Pb2Mn3(HPO4)2(PO4)2 (P21/c): theory against experiment

Volume: calculated: r2SCAN+U 12.39 Å³/atom; DFT-r2SCAN 12.34 Å³/atom | experiment: 12.29 Å³/atom (296 K, diffraction)